First-principles data

PBE+U predicts that tetragonal yttrium chromium oxide YCrO4 (#141) has an elastic constant C33 of 289 GPa, an elastic constant C44 of 46.9 GPa and an elastic constant C66 of 17.0 GPa.

vdW-DF3-opt2 gives beta-FeSO4 a cell volume per atom of 12 A^3/atom. Experimentally, it has a volume of 11.81 Å³/atom (293 K, diffraction).

BLYP gives omeiite (OsAs2) a formation energy per atom of -0.1 eV per atom.

r2SCANh predicts that hexagonal rhenium boride ReB4 (#194) has a unit cell dimension a of 2.918 Å and a lattice constant c of 10.774 Å. When it is measured, a = 2.93, c = 10.815 Å (hexagonal, puckered boron layers linked by B2 dumbbells, 300 K, synchrotron powder XRD).

vdW-DF2 predicts that pyrite FeS2 has a bulk elastic modulus of 113 GPa. When it is measured, the bulk modulus is 143 GPa (pyrite, 298 K, DAC XRD compression).

r2SCAN+D4 predicts that orthorhombic K2SO4 has an elastic constant C33 of 64.4 GPa, an elastic constant C44 of 15.2 GPa and an elastic constant C66 of 21.7 GPa.

r2SCAN, at 300 K with vibrations gives bcc Ta a cell volume per atom of 18 A^3/atom. When it is measured, the volume is 18.06 Å³/atom (diffraction).

PBE gives clinopyroxene CaMgSi2O6 a static relative permittivity of 9. In experiments on it, the static permittivity is 8.02 (diopside, 298 K).